Simulation summary

As measured, CaIrO3 (Cmcm) has a bulk modulus of 181 GPa (single crystal, single-crystal compression to 8 GPa). Within PBE, CaIrO3 (Cmcm) is found to have a bulk modulus of 159 GPa. TaNb3 (Fm-3m) was studied in PBE, where its bulk modulus equals 177 GPa. Within r²SCAN, SrAc2O4 (R3m) is found to have a net spin moment of 0.00 μB per atom. Na2Ag2GeSe4 (Pban) was studied in the learned potential PET-MAD, at its own relaxed structure and not DFT's, where its MLIP-relaxed volume equals 32.55 Å3/atom, its MLIP formation energy equals -0.576 eV per atom and its energy with respect to competing phases using a machine-learning interatomic potential equals 82 meV atom⁻¹.